First-principles data

Calculations on TmGeO [P63mc] with the Hubbard-I limit (on PBEsol, with multiplets scaled to measurement) yield a valence of the f ion in the Hubbard-I limit of 3 and an energy cost of promoting an electron from the occupied bands into the f states within Hubbard-I of 3.2 eV.